{"compound": "Ag2 Ge1 Ra1 S4", "space_group": "#23", "system": "carriers: holes", "method": "HSE06", "hole mass in HSE06, in the lightest direction [mₑ]": 0.44, "hole mass in HSE06, in the heaviest direction [mₑ]": 0.66, "assured density-of-states mass of the holes in HSE06 [mₑ]": 0.49, "complexity factor of the holes in HSE06": 1.0, "assured complexity factor of the holes in HSE06": 1.0, "least vertical distance from the holes' band to the next, near its edge, in HSE06 [eV]": 1.44}
{"compound": "In6 Ni3 Te1", "space_group": "#42", "method": "r2SCAN", "bulk modulus [GPa]": 84}
{"compound": "Co1 Cr1 Mg1 O4", "space_group": "#74", "method": "r2SCAN", "shear modulus [GPa]": 78, "Young's modulus [GPa]": 206}
{"compound": "Cu9 Ga2 Ir1 Ni2 Pt2(212̄) slab", "space_group": "#10", "method": "r2SCAN", "remark": "on (21−2), C next to Ir, H to Cu and Ir", "energy of CH4's fragments side by side in r2SCAN [eV]": -0.26}
{"compound": "Ca2 Mn1 O9 Zr3", "space_group": "#147", "method": "r2SCAN", "shear modulus [GPa]": 55, "Young's modulus [GPa]": 147}
{"compound": "K2WO4", "space_group": "C2/m", "method": "r2SCAN", "volume [Å³ per atom]": 18.3, "experiment": "volume 18.36 Å³/atom (diffraction)"}
{"compound": "B1 Hg10 Mo1 O18 Zn6", "space_group": "#1", "method": "r2SCAN", "remark": "the magnetic order is undecided", "largest atomic moment [μB]": 0.16, "magnetisation [T]": 0.02}
{"compound": "Li2Ca2MgSn2Te6", "space_group": "R3m", "method": "r2SCAN", "volume [Å³ per atom]": 30.9}
{"compound": "O6 Se2 Sn1", "space_group": "#205", "method": "r2SCAN+rVV10", "volume [Å³ per atom]": 15.1}
{"compound": "WMoO6", "space_group": "R3m", "system": "(11-23) surface", "method": "r2SCAN", "surface energy [J/m²]": 0.67}
{"compound": "Al2 C1 Mg1 S2(112̄1) slab", "space_group": "#164", "method": "r2SCAN+rVV10", "surface energy [J/m²]": 0.25}
{"compound": "As1 In2 O8 V1", "space_group": "#38", "method": "r2SCAN+rVV10", "calculated band gap [eV]": 3.06}
{"compound": "SmPd2Pb", "space_group": "Pmma", "method": "PBEsol", "formation energy [eV per atom]": -0.68}
{"compound": "L12 ErPt₃", "system": "Cᵢ center", "method": "r2SCAN", "remark": "4f moments left out", "binding energy of one added C atom [eV]": -1.18, "volume that one added C atom takes up [Å³]": 8.4, "change of the cell's net moment with one C atom added [μB]": 0.00}
{"compound": "ordered AlSb₀.₅P₀.₅", "space_group": "#122", "method": "r2SCAN+rVV10", "volume [Å³ per atom]": 24.4}
{"compound": "ZrNbS3", "space_group": "P21/m", "method": "r2SCAN", "bulk modulus [GPa]": 82}
{"compound": "Mn1 N32 Nb1 Sr24 W6", "space_group": "#8", "system": "nonmagnetic calculation", "method": "r2SCANh", "density [g/cm³]": 5.14}
{"compound": "Ir1 Li2 O3(001) slab", "space_group": "#11", "method": "PET-MAD, on structures that it relaxed and DFT didn't", "remark": "on (001), with the saddle 0.76 eV below the gas", "barrier to splitting gaseous H2O by a learned potential, which relaxed the structures [eV]": 0.00}
{"compound": "(HCl)(PF5)7", "space_group": "Amm2", "method": "r2SCAN", "electronic permittivity by r2SCAN": 1.78}
{"compound": "K2 Mg1 Sn1", "space_group": "#63", "method": "r2SCAN", "density [g/cm³]": 2.46, "energy above competing phases [meV/atom]": 8, "cohesive energy [eV/atom]": 1.90}
{"compound": "BeAlF5", "space_group": "P4/n", "system": "(201) surface", "method": "r2SCAN", "surface energy [J/m²]": 0.78}
{"compound": "Tc2 Y1", "space_group": "#227", "method": "r2SCAN", "formation energy [eV per atom]": -0.14}
{"compound": "Au5 C4 Ta6", "space_group": "#166", "method": "r2SCAN", "net magnetic moment [μB per atom]": 0.00}
{"compound": "Ba2 H1 Hf1 Lu1 O5", "space_group": "#63", "method": "a fit to the RPA's screening (on r2SCAN's bands)", "inverse range of the screening [Å⁻¹]": 1.39}